Calculations on Cs$_2$SeCl$_4$Br$_2$ [#139] with HSE06 yield a volume of 34.3 Å³/atom.
Calculations on Bi$_2$TmO$_4$Br [#123] with r²SCAN yield a volume of 17.2 Å³/atom. Measurements on it find a volume of 16.95 Å³/atom (diffraction).
With r²SCAN+D3(BJ), we obtain for PbLu$_2$Cl$_2$ [#166] a volume of 27.2 Å³/atom.
Calculations on Al$_2$Se$_3$ [#9] ((001) in-plane biaxial strain of +2%) with PBEsol yield a volume of 25.4 Å³/atom. Measurements on unstrained Al2Se3 (Cc) find a volume of 24.63 Å³/atom (diffraction).
Calculations on rocksalt InAs [#225] with HSE06 yield a volume of 22.9 Å³/atom. As measured, InAs (F-43m) has a volume of 27.79 Å³/atom (diffraction).
With N12, we obtain for Tl$_2$Ba$_2$O$_5$ [#46] ((001) in-plane biaxial strain of +2.4%) a volume of 18.5 Å³/atom. Experiment gives unstrained Tl2Ba2O5 (Pnma) a volume of 18.17 Å³/atom (diffraction).
With r²SCAN, we obtain for K2LiAlH6 [Fm-3m] a volume of 11.8 Å³/atom.
With PBEsol, we obtain for Pt$_2$Ta [#71] (at 12 GPa) a volume of 15.0 Å³/atom. As measured, Pt2Ta (Cmcm) at ambient pressure has a volume of 15.90 Å³/atom (diffraction).
Calculations on Ga$_3$ZrHf$_2$ [#65] ((001) in-plane biaxial strain of +2.25%) with WC yield a volume of 18.4 Å³/atom.
With PET-MAD-S 1.6+D3(BJ) (machine-learned potential), we obtain for Al$_2$Te$_2$BrI [#1] a volume of 35.4 Å³/atom.
With MACE-MPA-0 (machine-learned potential), we obtain for GaHf$_2$P [#194] a volume of 19.2 Å³/atom.
With r²SCAN+SOC, we obtain for GaRh$_2$CaSi [#107] (at 5 GPa) a volume of 16.7 Å³/atom.
Calculations on Si$_2$GeSn [#160] ((0001) in-plane biaxial strain of +1.6%) with GFN1-xTB (tight binding) yield a volume of 25.1 Å³/atom.
Calculations on SnK$_2$SeTe [#11] with PBEsol yield a volume of 38.2 Å³/atom.
Calculations on Nb$_2$Cu$_4$TlKS$_8$ [#6] with PBEsol yield a volume of 22.5 Å³/atom.
Calculations on Rb2InSbI6 [R3] (at 1 GPa) with HISS+SOC yield a volume of 44.0 Å³/atom.
With r²SCAN, we obtain for LaNi2PN [Cmcm] a volume of 13.7 Å³/atom.
Calculations on SnPbAuI7 [P1] with PET-OMAD-S (machine-learned potential) yield a volume of 37.3 Å³/atom.
Calculations on Hg$_2$Cd$_4$S$_3$TeSe$_2$ [#8] ((001) in-plane biaxial strain of -3.6%) with Stillinger-Weber (force field) yield a volume of 26.0 Å³/atom.
Calculations on Ga$_4$As$_3$Bi [#215] with MACE-MPA-0 (machine-learned potential) yield a volume of 26.1 Å³/atom.
Calculations on In$_3$Na$_3$SeS$_5$ [#157] with PET-OMAD-S (machine-learned potential) yield a volume of 21.5 Å³/atom.
With PET-MAD-S 1.6 (machine-learned potential), we obtain for SnSi$_3$ [#115] (at 2 GPa) a volume of 22.9 Å³/atom.
Calculations on Al$_2$CaGe$_2$ [#164] with HSE06 yield a volume of 21.7 Å³/atom. Experimentally, it has a volume of 21.68 Å³/atom (293 K, diffraction).
With HISS+SOC, we obtain for Mg5S4Te [R3m] a volume of 24.5 Å³/atom.
With HSE06, we obtain for InRuSc$_2$ [#123] a volume of 19.2 Å³/atom. Measurements on it find a volume of 19.23 Å³/atom (293 K, diffraction).
Calculations on CsNa2Bi [Fm-3m] with PET-OMat-S (machine-learned potential) yield a volume of 35.8 Å³/atom.
Calculations on Mg4CsPAs2 [P4/mmm] (+1% (100) biaxial strain) with r²SCAN+SOC yield a volume of 26.8 Å³/atom.
With r²SCAN-L, we obtain for AgGeBi [#156] (remark: doubtful: the cell's symmetry or starting geometry may have kept it from a lower structure) a volume of 24.1 Å³/atom.
Calculations on Ag$_2$SI$_4$ [#87] with optB88-vdW yield a volume of 34.8 Å³/atom.
With PBEsol, we obtain for TiAg$_2$BeSe$_4$ [#82] a volume of 22.5 Å³/atom.
Calculations on AlBN$_2$ [#160] (at 6 GPa) with PBEsol yield a volume of 8.0 Å³/atom.
With PBEsol, we obtain for AlHfNb [#74] a volume of 18.5 Å³/atom.